Simulation summary

At the r2SCAN+rVV10 level, rock-salt cadmium sulphide shows a volume of 20.1 Å³ per atom. Measurements on CdS (F-43m) find a volume of 24.81 Å³/atom (diffraction).
According to OFR2, RhAl3 (space group P63/mmc, No. 194) has a volume of 15.1 Å³ per atom.
According to PBEsol, Yb6O6SeS2 (space group P-31m, No. 162) has a volume of 15.3 Å³ per atom.
According to r2SCAN, CaMg5Sn6 (space group C2/m) has a volume of 24.2 Å³ per atom.